With PBEsol, we obtain for rhombohedral Sc3In3AlN7 (scandium indium aluminum nitride) (R3m, no. 160) an effective mass of electrons of 0.43 m₀.
With PET-MAD-S 1.6 (machine-learned potential), we obtain for cubic MgScPtZn intermetallic (F-43m, no. 216) a GH of 40.00 GPa, an E_VRH of 105.5 GPa, a second-order elastic constant C11 of 121.2 GPa, a second-order elastic constant C12 of 84.95 GPa, a second-order elastic constant C44 of 67.43 GPa and a ν (Hill average) of 0.319.
Calculations on cubic ScNi4Sb (scandium nickel antimonide) (F-43m, no. 216) with PBEsol (remark: without LO-TO splitting) yield an ω_max(Γ) of 358 cm^-1.
With AM05, we obtain for hexagonal FeS (iron(II) sulfide) (P63/mmc, no. 194) a DOS within ~0.2 eV of EF of 1.061 states/eV per atom.
Calculations on NbCu2 (I4/mmm) (on the lattice of NbNi2) with HSEsol yield a DOS within ~0.2 eV of EF of 0.371 states/eV per atom and a mean Fermi velocity ⟨vF⟩ of 5.979 10⁵ m/s.
With BEEF-vdW, we obtain for CrB-type SrSi (Cmcm) a DOS within ~0.4 eV of EF of 0.396 states/eV per atom.
Calculations on tetragonal Ca4Zn intermetallic (I4/m, no. 87) with PET-OMAD-S (machine-learned potential) (remark: without LO-TO splitting) yield an ω_max(Γ) of 168 cm^-1.
With PBEsol, we obtain for hexagonal YPtAs (yttrium platinum arsenide) (P-6m2, no. 187) (remark: without LO-TO splitting) an ω_max(Γ) of 229 cm^-1.
With PBEsol, we obtain for tetragonal In2SeI4 (I4/mmm, no. 139) (remark: without LO-TO splitting) an ω_max(Γ) of 148 cm^-1.
With PBEsol, we obtain for triclinic In2P2S2Te5Se (P1, no. 1) (ε_[010] = +1%, uniaxial) an elastic strain energy of 0.193 meV per atom and a tension-positive uniaxial stress of 0.200 GPa.
With PBEsol, we obtain for orthorhombic Sc2Ru2Al intermetallic (Immm, no. 71) (lattice parameters set to Sc2Co2Al values) an average nearest-neighbor distance ⟨dNN⟩ of 2.483 Å and a mean Ru-site bond distance (CN = 10) of 2.635 Å.
Calculations on alpha-germanium telluride (R3m, no. 160) (under an applied pressure of 2 GPa) with r2SCAN yield a lowest zone-center optical phonon frequency (negative if imaginary) of 94.15 cm^-1 and a lattice thermal conductivity in the c direction at 300 K of 3.279 W/mK. Experimentally, GeTe (R3m) at ambient pressure has a thermal conductivity of 1.75 W/(m K) (polycrystal, 295 K, less the electrons' part, laser flash).
Calculations on NaLiAu2Pb2Te4 (P2) with r2SCAN yield a theoretical density of 7.213 g/cm3, an average nearest-neighbor distance ⟨dNN⟩ of 2.793 Å, a lattice parameter a of 7.879 Å, a lattice constant b of 4.930 Å, a lattice constant c of 8.133 Å and a β (conventional cell) of 100.6 deg.
With SevenNet-l3i5 (machine-learned potential), we obtain for tetragonal Y3Ag2Al intermetallic (P4/mmm, no. 123) a lowest zone-center optical phonon frequency (negative if imaginary) of 59.75 cm^-1.
Calculations on cubic Ca6AlPbO2 (calcium aluminum lead oxide) (Fm-3m, no. 225) with SG4 yield a polycrystalline longitudinal sound velocity of 5.098 km/s, a S-wave velocity of the polycrystalline material of 2.939 km/s and a Debye characteristic temperature from elastic data of 345.6 K.
Calculations on hexagonal LuTaN2 (lutetium tantalum nitride) (P63/mmc, no. 194) with MACE-MPA-0 (machine-learned potential) yield a B0 of 320 GPa.